First-principles data

When SnO2 (P42/mnm) is measured, the volume is 11.91 Å³/atom (diffraction). With rigid-ion Morse (force field), we obtain for stannic oxide [#61] a mean atomic volume of 12.4 Å³/atom.
Calculations on substitutional Si on the Al site ($\mathrm{Si_{Al}}$) in AgPdAl$_{2}$ [#225] (6.25% Si substitution) with revPBE yield a density of states within about 0.4 eV of the Fermi energy of 0.234 states/eV per atom.
With DFT-PBE, we obtain for the (111) surface of Al [Fm-3m] (9.3 Å film) a density of states within about 0.2 eV of the Fermi energy of 0.487 states/eV per atom.
Calculations on Bi substituting for Te in a sheet of HfSeTe (1 in 12) with PET-OMat-S (machine-learned potential) yield a substitution energy E$_{sub}$ of 1.67 eV.
With DFT-r2SCAN, we obtain for substitutional O on the N site ($\mathrm{O_{N}}$) (site 1 of 2) in Hf$_{3}$CN$_{2}$ [#15] (substitution level 1/12) (remark: doubtful) a substitution energy E$_{sub}$ of -1.23 eV.
Calculations on a neutral S vacancy in WSSe [P-3m1] (under +1.5% of biaxial strain in the (0001) plane (on the ordered crystal's own axes), 24-atom cell) with PBE+D3(BJ) yield an average outward breathing displacement of the defect's nearest neighbours of -0.044 angstrom and a largest displacement magnitude among host-lattice atoms of 0.049 angstrom.
Calculations on WTiO$_{4}$ [#47] with DFT-PBE yield a mean atomic volume of 11.1 Å³/atom.
Calculations on the (010) surface of KScBr4 [Cmmm] (5.3 Å film) with DFT-PBE yield an average nearest-neighbor distance ⟨d$_{NN}$⟩ of 2.762 angstrom, a slab thickness between the outermost nuclei of 3.576 angstrom and a shortest interatomic contact of 2.645 angstrom.
With DFT (LDA), we obtain for a (11-20)-oriented ZrMoN$_{2}$ surface [#187] (4.5 Å thick) a density of states within about 0.2 eV of the Fermi energy of 0.616 states/eV per atom.
Calculations on In$_{4}$GaAlN$_{6}$ [#8] with PBE0@PBE yield a computed lowest direct band-gap energy E$_{dir}$ of 2.245 eV.
Calculations on a (10-10)-oriented TiMoN$_{2}$ surface [#164] (9.7 Å thick) with DFT (LDA) yield a density of states within about 0.2 eV of the Fermi energy of 0.444 states/eV per atom.
With DFT-PBEsol, we obtain for the (100) surface of AlTaO4 [C2/m] (17.4 Å film) an average nearest-neighbor distance ⟨d$_{NN}$⟩ of 1.868 angstrom, a slab thickness between the outermost nuclei of 16.05 angstrom and a shortest interatomic contact of 1.801 angstrom.
Calculations on a neutral Ga monovacancy ($\mathrm{V_{Ga}}$) in gallium(III) phosphide [#119] (32-atom supercell at +1.2% (001) epitaxial strain) with DFT-PBE yield an average outward breathing displacement of the defect's nearest neighbours of -0.066 angstrom and a largest displacement magnitude among host-lattice atoms of 0.069 angstrom.
Calculations on a neutral Cd antisite on the Te site ($\mathrm{Cd_{Te}}$) (next to 4 Hg) in CdHg$_{2}$Te$_{3}$ [#156] (24-atom cell, μ$_{i}$ = μ$_{i}$(pure element)) with DFT-PBEsol yield a defect formation enthalpy ΔH$_{f}$ of 1.45 eV.
Calculations on SnTiS4 [P-3m1] with r2SCAN+D3(BJ) yield a computed widest gap in the density of states around E$_{F}$ of 0.680 eV and a computed ε(lowest unoccupied) − ε(highest occupied) of 0.680 eV.
With DFT-PBEsol, we obtain for a neutral Se vacancy (site 3 of 3) in a sheet of Ge2SSe3 (36-atom cell) a thickness d from the bottommost to the topmost atom of 3.079 angstrom, an average outward breathing displacement of the defect's nearest neighbours of 0.273 angstrom and a largest displacement magnitude among host-lattice atoms of 0.277 angstrom.
With DFT-PBE, we obtain for substitutional Rh on the Ru site ($\mathrm{Rh_{Ru}}$) in marcasite-type ruthenium diphosphide (substitution level 1/8) a lattice constant a of 5.149 angstrom, a unit-cell edge length b of 5.914 angstrom, a unit cell dimension c of 2.904 angstrom, an avg. dopant–NN distance (6 neighbors) of 2.393 angstrom and a ΔV/V (per-atom volumes) of 0.208 %.
Calculations on a neutral B-on-Co antisite (next to 3 B) in Co23B6 [Fm-3m] (29-atom cell) with DFT-PBEsol yield an average outward breathing displacement of the defect's nearest neighbours of -0.003 angstrom and a largest displacement magnitude among host-lattice atoms of 0.431 angstrom.
Calculations on WHfO$_{4}$ [#47] with PET-MAD-S 1.6 (machine-learned potential) yield a Debye temperature Θ$_{D}$ from the average sound velocity of 432.2 K.
Calculations on Al at a substitutional site ($\mathrm{Al_{Ge}}$) in germanium-IV (substitution level 1/32) with DFT-r2SCAN yield a lattice constant a of 6.960 angstrom, an avg. dopant–NN distance (4 neighbors) of 2.493 angstrom and a ΔV/V (per-atom volumes) of -0.218 %.
Calculations on substitutional P on the S site ($\mathrm{P_{S}}$) (next to 4 Zn) in ordered Hg$_{0.25}$Zn$_{0.75}$S [#115] (+1.2% biaxial strain in the (001) plane (indexed on the ordered cell), 1 in 16) with DFT-PBEsol yield a lattice constant a of 3.903 angstrom, a unit cell dimension c of 10.95 angstrom, an avg. dopant–NN distance (4 neighbors) of 2.311 angstrom and a ΔV/V (per-atom volumes) of 0.396 %.
With PBE+D3(BJ), we obtain for Mo$_{4}$S$_{4}$SeTe$_{3}$ [#156] a lattice constant a of 3.289 angstrom and a unit cell dimension c of 25.57 angstrom.
With DFT-PBE, we obtain for a (001)-oriented fcc titanium surface (12.3 Å thick) an average nearest-neighbor distance ⟨d$_{NN}$⟩ of 2.824 angstrom, a slab thickness between the outermost nuclei of 10.06 angstrom and a shortest interatomic contact of 2.785 angstrom.
In experiments on Na2MgPb (P63/mmc), the volume is 28.75 Å³/atom (293 K, diffraction). With DFT-PBE, we obtain for alpha-Na$_{2}$MgPb a mean atomic volume of 29.3 Å³/atom.